Computed values

## B19′ NiTi, +1% uniaxial strain along [100]
HSE06 hybrid DFT results
V/N: 13.5 Å³ per atom
experiment: unstrained NiTi (P21/m): volume 13.69 Å³/atom (diffraction)

## orthorhombic Fe3Ni3Ga2 [Fmmm]
r2SCAN meta-GGA results
V/N: 11.8 Å³ per atom

## orthorhombic Ba2Pd3 [Immm]
BEEF-vdW results
V/N: 26.8 Å³ per atom

## monoclinic Zr2Ta2CN [P2/m]
r2SCAN+D3(BJ) results
V/N: 14.8 Å³ per atom

## chalcopyrite zinc tin diphosphide [I-42d]
PET-OMat-S (machine-learned potential) results
V/N: 23.2 Å³ per atom

## MgHg7SSe7 [P3m1]
PET-OMAD-S (machine-learned potential) results
V/N: 28.0 Å³ per atom

## YAgSi [P63mc]
PET-OMAD-S (machine-learned potential) results
V/N: 19.7 Å³ per atom

## monoclinic La3YIn4S12 [Pm]
DFT (PBEsol) results
V/N: 22.4 Å³ per atom

## Nb5Ga [Cmmm]
r2SCAN+SOC results
V/N: 17.5 Å³ per atom

## BaCoCuP2 [I-4m2]
SevenNet-l3i5 (machine-learned potential) results
V/N: 18.6 Å³ per atom

## tetragonal Hf3ZrO8 [P-4m2], -1.5% biaxial strain in the (100) plane
r2SCAN meta-GGA results
V/N: 10.9 Å³ per atom

## trigonal Mo2Ru3Ni [P3m1]
HSE06 hybrid DFT results
V/N: 13.5 Å³ per atom

## orthorhombic Mo2Sn3Sb [Fmm2]
DFT (PBEsol) results
V/N: 20.3 Å³ per atom

## Ca2HgF6 [Immm], -2.4% biaxial strain in the (001) plane
PET-MAD-S 1.6 (machine-learned potential) results
V/N: 13.4 Å³ per atom

## rhombohedral KCa2InCl6 [R3]
PET-MAD-S 1.6 (machine-learned potential) results
V/N: 29.9 Å³ per atom

## monoclinic TiTa2W3 [P2/m]
r2SCAN meta-GGA results
V/N: 16.6 Å³ per atom